DFT results

At the r2SCAN level, GaFe6Mn (P-6m2, #187) shows a near-Fermi-level density of states (DOS, window half-width ≈ 0.4 eV) of 0.749 states/eV per atom, an electron spin polarization in an energy window around EF of -52.33 % and a max. atomic spin moment ms of 3.425 μ_B.
At the PBEsol level, a Pt-on-Mn substitution (Pt_Mn) in AlMn (Pm-3m, #221) (12.5% Pt substitution) shows a near-Fermi-level density of states (DOS, window half-width ≈ 0.4 eV) of 0.903 states/eV per atom, an electron spin polarization in an energy window around EF of -72.05 %, a cell spin magnetic moment of 12.02 μ_B and a max. atomic spin moment ms of 1.791 μ_B.
According to BLYP, Ir substituting for Ru in YRu2Ga2B (P4/mmm) (1 in 8) has a near-Fermi-level density of states (DOS, window half-width ≈ 0.4 eV) of 0.361 states/eV per atom.
According to PBEsol, a Pb-on-Nb substitution (Pb_Nb) in D022 Al3Nb (1/9 substitution) has a near-Fermi-level density of states (DOS, window half-width ≈ 0.4 eV) of 0.296 states/eV per atom.
According to PBEsol, a neutral vacancy on the Mo sublattice (v_Mo) in MoV2Si (P42/mmc, #131) (32-site supercell) (remark: doubtful: the average over energy may be far from the value at the Fermi level itself, and can even change the other way) has a near-Fermi-level density of states (DOS, window half-width ≈ 0.4 eV) of 0.819 states/eV per atom.
At the r2SCAN level, a Se-on-N substitution (Se_N) in InTi2N MAX phase (1/8 substitution) shows a near-Fermi-level density of states (DOS, window half-width ≈ 0.4 eV) of 0.550 states/eV per atom.
According to PBEsol, a neutral vacancy on the In sublattice (V_In) (6-fold site) in In4SnMnS8 (R3m, #160) (28-site supercell) (remark: not the ground state) has a near-Fermi-level density of states (DOS, window half-width ≈ 0.4 eV) of 0.234 states/eV per atom, an electron spin polarization in an energy window around EF of 4.17 %, a cell spin magnetic moment of 6.893 μ_B and a max. atomic spin moment ms of 3.334 μ_B.
At the BLYP level, Zn2ZrHf5P2 (Cm, #8) shows a near-Fermi-level density of states (DOS, window half-width ≈ 0.4 eV) of 0.697 states/eV per atom.
At the SG4 level, a neutral vacancy on the Sr sublattice (V_Sr) in Al3Zn4AuSr2 (P-4m2, #115) (40-site supercell) shows a near-Fermi-level density of states (DOS, window half-width ≈ 0.4 eV) of 0.433 states/eV per atom.
According to PBEsol, a Sb-on-Si substitution (Sb_Si) in PtY2Si3 (P6/mmm, #191) (1/12 substitution) has a near-Fermi-level density of states (DOS, window half-width ≈ 0.4 eV) of 0.335 states/eV per atom.
At the PBEsol level, Ti4GaC2Se (P-6m2) shows a near-Fermi-level density of states (DOS, window half-width ≈ 0.4 eV) of 0.332 states/eV per atom.
According to r²SCAN+SOC, MgZrGa6 (P4/mmm) has a near-Fermi-level density of states (DOS, window half-width ≈ 0.4 eV) of 0.335 states/eV per atom.
At the HISS level, a Li-on-Ag substitution (Li_Ag) (4-fold site) in Al2Ag2La (Cmme, #67) (1/12 substitution) shows a near-Fermi-level density of states (DOS, window half-width ≈ 0.4 eV) of 0.468 states/eV per atom.
At the PBEsol level, Al2CuPd (Fm-3m, #225) shows a near-Fermi-level density of states (DOS, window half-width ≈ 0.4 eV) of 0.202 states/eV per atom.
According to HSE06, a neutral vacancy on the Ba sublattice (V_Ba) in AlWBa2O6 (I4/mmm, #139) (30-site supercell) has a near-Fermi-level density of states (DOS, window half-width ≈ 0.4 eV) of 0.286 states/eV per atom.
According to HSE06, Zn4Cu3Ti (P4/mmm, #123) has a near-Fermi-level density of states (DOS, window half-width ≈ 0.4 eV) of 0.394 states/eV per atom.
At the optB88-vdW level, Ga substituting for Si (10-fold site) in Y5Si3 (Fmmm) (1 in 12) shows a near-Fermi-level density of states (DOS, window half-width ≈ 0.4 eV) of 1.100 states/eV per atom.
At the GAM level, an In-on-Sn substitution (In_Sn) in SnLa3O3 (C2/m, #12) (1/4 substitution) (remark: doubtful: the average over energy may be far from the value at the Fermi level itself, and can even change the other way) shows a near-Fermi-level density of states (DOS, window half-width ≈ 0.4 eV) of 0.293 states/eV per atom.
According to PBEsol, RhMn3N (P-4m2, #115) (remark: doubtful: the cell isn't fully relaxed) has a near-Fermi-level density of states (DOS, window half-width ≈ 0.4 eV) of 0.742 states/eV per atom and a max. atomic spin moment ms of 2.324 μ_B.
At the vdW-DF2 level, a neutral Zn antisite on the Y site (Zn_Y) (site 3 of 3) in Zn4IrY5 (P4/mmm, #123) (40-site supercell) shows a near-Fermi-level density of states (DOS, window half-width ≈ 0.4 eV) of 0.785 states/eV per atom.
According to HSE06, a S-on-N substitution (S_N) (site 1 of 4) in ZrHf4CN4 (I4mm, #107) (1/20 substitution) has a near-Fermi-level density of states (DOS, window half-width ≈ 0.4 eV) of 0.225 states/eV per atom.
According to r2SCAN, a Mn-on-Pt substitution (Mn_Pt) (site 3 of 3) in ZnPd2Pt5 (Pbam, #55) (5% Mn substitution) has a near-Fermi-level density of states (DOS, window half-width ≈ 0.4 eV) of 0.965 states/eV per atom, an electron spin polarization in an energy window around EF of -1.40 % and a max. atomic spin moment ms of 4.168 μ_B.
At the r²SCAN+rVV10 level, a neutral vacancy on the B sublattice (V_B) (10-fold site) in Co4B3 (C2/c, #15) (42-site supercell) shows a near-Fermi-level density of states (DOS, window half-width ≈ 0.4 eV) of 0.654 states/eV per atom, an electron spin polarization in an energy window around EF of -46.15 %, a cell spin magnetic moment of 24.3 μ_B and a max. atomic spin moment ms of 1.325 μ_B.
At the PBEsol level, Ni substituting for Ru in Sc3Ru2Cu (P4/mmm) (12.5% Ni) shows a near-Fermi-level density of states (DOS, window half-width ≈ 0.4 eV) of 0.545 states/eV per atom.
According to PBEsol, Sr substituting for Y in YAg2Si2 (I4/mmm) (1 in 5) has a near-Fermi-level density of states (DOS, window half-width ≈ 0.4 eV) of 0.242 states/eV per atom.
According to GAM, Ni2In-type CoMnGe has a near-Fermi-level density of states (DOS, window half-width ≈ 0.4 eV) of 0.672 states/eV per atom, an electron spin polarization in an energy window around EF of -35.49 % and a max. atomic spin moment ms of 3.501 μ_B. In experiments on it, the ordered moment is 2.4 μB (hexagonal Ni2In-type, for Mn, NMR).
At the PBEsol level, Ba3Sr3SnPb2Ge3 (C2) shows a near-Fermi-level density of states (DOS, window half-width ≈ 0.4 eV) of 0.449 states/eV per atom and a formation energy referenced to the Amm2 phases of BaSrSnGe and BaSrPbGe of 0.200 meV/atom.
At the PBEsol level, RuTaBa2O6 (P4/mmm, #123) shows a near-Fermi-level density of states (DOS, window half-width ≈ 0.4 eV) of 0.272 states/eV per atom and a max. atomic spin moment ms of 0.000 μ_B.
At the HSE06 level, a neutral Al antisite on the Zn site (Al_Zn) in Al7Zn2Y3 (R-3m, #166) (48-site supercell) (remark: doubtful) shows a near-Fermi-level density of states (DOS, window half-width ≈ 0.4 eV) of 0.284 states/eV per atom.
At the r²SCAN+SOC level, Nb2PtRh5 (P4/mmm) (far pair) (remark: doubtful: the average over energy may be far from the value at the Fermi level itself, and can even change the other way) shows a near-Fermi-level density of states (DOS, window half-width ≈ 0.4 eV) of 0.572 states/eV per atom.
According to HSEsol, Ga6Ag (P4/mmm, #123) has a near-Fermi-level density of states (DOS, window half-width ≈ 0.4 eV) of 0.307 states/eV per atom.
At the LDA level, L12 Pd3Fe shows a near-Fermi-level density of states (DOS, window half-width ≈ 0.4 eV) of 1.073 states/eV per atom, an electron spin polarization in an energy window around EF of -50.62 % and a max. atomic spin moment ms of 3.224 μ_B. Measurements on it find an ordered moment of 3.1 μB (ordered, for Fe).